1. Cd7Se3Te4 (space group R3m), Sb substituting for Se (site 1 of 3), 1 in 9: DFT (PBEsol) (remark: doubtful: the moment doesn't fit the electron count, so bands are partly filled on this k-mesh) net spin moment of the cell 0.506 μB, largest spin moment on one atom 0.083 μB
2. C3Ta2Zr (space group C2/c), neutral Ta-on-Zr antisite (TaZr), 36 atoms/cell: HISS+SOC density of states within about 0.4 eV of the Fermi level 0.228 states/eV per atom
3. NbVN2 (space group P-6m2), C substituting for N (next to 6 V), 1 in 24: rVV10 density of states within about 0.4 eV of the Fermi level 0.375 states/eV per atom
4. Al6CuPd5 (space group P2/m), neutral H interstitial (H(i)), 24-site supercell, all Δμ = 0 relative to the elemental phases: HSE06 hybrid DFT (remark: doubtful: it includes the strain energy of another functional's geometry) formation energy 1.01 eV
5. TiV4W (space group F-43m), vanadium-site Ta (Ta(V)), 1 of 16 replaced: rSCAN density of states within about 0.4 eV of the Fermi level 1.272 states/eV per atom
6. (100)-oriented AgO2Rb surface (space group C2/c), thickness t = 13.1 Å: HSE06 hybrid DFT calculated smallest direct gap 2.724 eV
7. In4GaAs4N (space group I4/m): DFT-LDA (remark: doubtful: it includes the strain energy of another functional's geometry) energy of mixing from In4GaN5 and In4GaAs5 in the I4/m structure 97.44 meV/atom
8. Sr2AlNbO6 (space group Fm-3m), Ta substituting for Nb, 1 in 4: r2SCAN meta-GGA calculated widest gap near the Fermi level 3.544 eV, calculated gap between filled and empty levels 3.544 eV
9. (001)-oriented CuPt2 surface (space group Pnma), thickness t = 8.1 Å: HSE06 hybrid DFT density of states within about 0.2 eV of the Fermi level 0.575 states/eV per atom
10. NaSnF2Br (space group P21/m), (010) surface, 4.0 Å film: HSE12s (remark: doubtful: it includes the strain energy of another functional's geometry) surface energy 0.10 J/m2
11. C2SbSiTi4 (space group P-6m2), neutral Ti-on-Sb antisite (TiSb), 32 atoms/cell: r2SCAN meta-GGA mean outward shift of the defect site's first shell of neighbours 0.009 Å, largest shift of a host atom 0.055 Å
12. (10-10)-oriented Ga2Ni3Sc surface (space group P63/mmc), thickness t = 3.5 Å: SCAN+rVV10 work function 4.48 eV
13. (010)-oriented AgCd2GaSe4 surface (space group Cm), thickness t = 6.3 Å: HSE03 calculated band gap 2.00 eV; vs experiment: bulk AgCd2GaSe4 (Pmn21): band gap = 1.7 eV (293 K, optical absorption edge)
14. BrClHNa (space group Cm): DFT (PBEsol) calculated band gap 4.61 eV
15. MoNb2Si8W (space group Cmm2): optB88-vdW density of states within about 0.4 eV of the Fermi level 0.264 states/eV per atom
16. Sc3Zr (space group P-6m2), (11-20) surface, 4.9 Å film: r2SCAN meta-GGA mean distance to the nearest neighbour 3.045 Å, distance between the film's outermost nuclei 3.177 Å, shortest distance between two atoms 2.985 Å